PtYZn (110) surface in I4mm, thickness t = 5.0 Å
functional: revPBE
remark: doubtful: it includes the strain energy of another functional's geometry
surface energy: 0.9 J/m²

Sn3SSe5 in R3, sheet, 1 layer
functional: PBE+rVV10L
remark: doubtful
electron affinity: 5.3 eV

rock salt SrTe (110) surface, thickness t = 7.1 Å
functional: WC
electron affinity: 2.3 eV
measured: SrTe (Fm-3m): electron affinity 2.4 eV (temperature dependence of conductivity and thermionic emission)

BrGaS in Pmmn
functional: HSE06@PBE
calculated smallest direct gap: 2.271 eV

Ta2NbRu3 in P4/mmm, (110) surface, 6.5 Å film
functional: GGA-PBE
mean distance to the nearest neighbour: 2.657 Å
distance between the film's outermost nuclei: 4.558 Å
shortest distance between two atoms: 2.597 Å

AlSb (110) surface in F-43m, thickness t = 10.9 Å
functional: GGA-PBE
calculated band gap: 0.5 eV
measured: bulk AlSb (F-43m): band gap 1.65 eV (300 K)

geikielite (MgO3Ti), (0001) slab, thickness t = 18.5 Å
functional: rigid-ion Morse (force field)
surface energy: 1.1 J/m²

MgSe2Zn (10-10) surface in P6_3mc, thickness t = 7.1 Å
functional: GGA-PBEsol
calculated band gap: 1.6 eV

AsIn3NP in P3m1
functional: GGA-PBEsol
formation energy: 0.0 eV per atom

BrCuTe2 (010) surface in P2_1/c, thickness t = 4.8 Å
functional: GGA-PBE
mean distance to the nearest neighbour: 2.478 Å
distance between the film's outermost nuclei: 4.422 Å
shortest distance between two atoms: 2.346 Å

fully lithiated graphite (C6Li), (10-10) slab, thickness t = 14.9 Å
functional: r2SCAN meta-GGA
remark: doubtful: it includes the strain energy of another functional's geometry
surface energy: 4.1 J/m²

BiInSe3 in R3m, sheet, 1 layer
functional: RPBE+D3(BJ)
remark: doubtful
ionization energy: 5.6 eV

AlAsInSb (11-20) surface in P3m1, thickness t = 6.5 Å
functional: GGA-PBEsol
calculated smallest direct gap: 1.038 eV

AgAl (100) surface in P2/m, thickness t = 13.5 Å
functional: GGA-PBE
work function: 4.2 eV

IMoP in P6_3mc, Se on the I site, 1/8 substitution
functional: r²SCAN+rVV10
density of states within about 0.4 eV of the Fermi level: 0.259 states/eV per atom

InS in C2/m, sheet, 1L
functional: PBEsol+D3(BJ)
ionization energy: 5.8 eV